First-principles data

wolframite indium tantalate, -0.5% biaxial strain in the (001) plane | vdW-DF3-opt1 | average volume per atom: 12.0 Å³/atom [measured: unstrained InTaO4 (P2/c): volume = 11.98 Å³/atom (diffraction)]
ZrSSe (P2_1/m, no. 11), +0.75% biaxial strain in the (100) plane | optPBE-vdW | average volume per atom: 25.6 Å³/atom
In2Ga5P7 (R3m, no. 160) | DFT-r2SCAN | average volume per atom: 21.8 Å³/atom
Al4Se3Po2 (C2/m, no. 12) | DFT-r2SCAN | average volume per atom: 23.8 Å³/atom
AgMn2InTe4 (I-42m, no. 121), -1.5% biaxial strain in the (001) plane | DFT-PBEsol | average volume per atom: 30.5 Å³/atom
GeSn9 (R3m), +1.5% biaxial strain in the (0001) plane | DFT-HSE06 | average volume per atom: 34.7 Å³/atom
MoSi2-type Au2Al, +3% biaxial strain in the (110) plane | mBEEF | average volume per atom: 16.2 Å³/atom
TaNi2Si2 (I4/mmm, no. 139) | mBEEF | average volume per atom: 12.4 Å³/atom
MgTiRuIr (F-43m), +2% biaxial strain in the (111) plane | PET-MAD-S 1.6 (machine-learned potential) | average volume per atom: 14.8 Å³/atom
YAlWO6 (P312, no. 149) | PET-OMAD-S+D3(BJ) (machine-learned potential) | average volume per atom: 11.5 Å³/atom
SrAu2GaSn (I-4m2, no. 119) | DFT-r2SCAN | average volume per atom: 23.5 Å³/atom
TaWS2Se2 (P3m1, no. 156), +3% biaxial strain in the (0001) plane | r²SCAN+D3(BJ) | average volume per atom: 21.0 Å³/atom